- Sr₄PbS₅ (I4/mmm, no. 139): LDA volume 26 Å³ per atom
- CdHgSTe (Pmm2): PET-OMAD-S (machine-learned potential) volume 29 Å³ per atom
- Pb₂SnSTeSe (C2, no. 5): rev-vdW-DF2 volume 31 Å³ per atom
- PtNi₂Co₃ (P4/mmm, no. 123): PBEsol volume 11 Å³ per atom
- CdIn₂GeSb₃As (Cm, no. 8): PET-OMat-S+D3(BJ) (machine-learned potential) volume 32 Å³ per atom
- Nb3Co2Cu (P-3m1), +2% uniaxial strain along [11-20]: r2SCAN volume 14 Å³ per atom
- BaPbWO₆ (P312, no. 149), pressure: 2 GPa: PBEsol volume 16 Å³ per atom
- SrRuIrS₆ (P312, no. 149): SevenNet-l3i5 (machine-learned potential) volume 20 Å³ per atom
- LiNbO3-type MgTiO₃, -1% [11-20] uniaxial strain: LDA volume 10 Å³ per atom; vs experimental value: unstrained MgTiO3 (R-3): volume 10.25 Å³/atom (diffraction)
- RbKPdBr₂Cl₂ (P2/m, no. 10): vdW-DF2 volume 34 Å³ per atom
- VIr (I4₁/amd, no. 141): HISS volume 13 Å³ per atom; vs experimental value: VIr (P4/mmm): volume 14.00 Å³/atom (diffraction)
- HfNb₂MoC₄ (P2/m, no. 10): r2SCAN volume 11 Å³ per atom